Simulation summary

Compound; Symmetry; System; experiment; Theory; Remark; Calculated band-gap energy [eV]
MgRuSi2O6; C2/m; -; -; HSE03; -; 2.29
ordered Mo0.25W0.75O3; Pm; -; -; HISS; -; 3.25
Ag1 Ba1 Bi1 Sr1; F-43m; +1.5% biaxial strain in the (111) plane; -; DFT-HSE06; -; 0.23
ordered ZnSe0.5S0.5; P-4m2; 1 + 1 superlattice; -; DFT-PBEsol; -; 1.55
Cd2 S4 Si1; I-42m; +3% uniaxial strain along [100]; -; r2SCAN+D4; -; 2.51
Ba2 Ga1 O6 Sb1; Fm-3m; -; -; GW (G0W0@r2SCAN); -; 2.24
Hg2 Mg1 Te4 Zn1; P3m1; on the lattice of CdHg2ZnTe4; -; GW (G0W0@HSE06); -; 0.99
Be1 S1; P4/nmm; -; Be1 S1 (F-43m): band gap = 5.5 eV; rev-vdW-DF2; doubtful: two programs disagree under rev-vdW-DF2; 3.17
B4 In1 N5; I-4m2; -; -; GW (G0W0@r2SCAN); -; 2.78
In1 Si1 Te4 Tl1 Zn1; I222; +1.5% uniaxial strain along [100], other dimensions held; -; LAK; -; 0.66
Pb1 S1 Se1 Sn1; R3m; -3% biaxial strain in the (0001) plane, other dimensions held; -; DFT-HSE06; -; 0.00
N3 Rb1; I4/mcm; on the lattice of KN3; -; DFT-PBEsol; -; 4.19
Ir1 Pt2 Ti1; P4/mmm; -; -; r2SCAN+SOC; -; 0.00
SbGaTe3; P21/m; -; -; DD-r2SCANH+SOC; -; 0.58
TiAg3; P63/mmc; -; -; LAK; -; 0.00
Ge3 Pb1 Si1 Sn7; P3m1; at 3 GPa; -; DFT-r2SCAN; -; 0.00
Co2FeGa; P4/mmm; -; Co2FeGa (Fm-3m): band gap = 0 eV (metallic, no gap); DFT (LDA); -; 0.00
MgZn2SeTe2; Imm2; -; -; DD-RSH-CAM; -; 2.94
Se2 Si1; P-3m1; on the lattice of SiS2; unstrained Se2 Si1 (phase not stated): band gap = 2.4 eV; HSE06+D3(BJ); -; 0.63
B6 Nb1 W2; R-3m; -; -; optB88-vdW; -; 0.00
Ge1 Hf3 O8; I-42m; -; -; DFT-HSE06; -; 6.37
Be2 Bi3 Sb1 Si2; C2; -; -; r2SCAN50+SOC; -; 2.04
cubic CaFeO3; -; on the lattice of SrFeO3; -; DFT-HSE06; -; 0.00
Co3NiSi8; Pm-3m; +1.5% biaxial strain in the (110) plane; -; DFT-HSE06; -; 0.00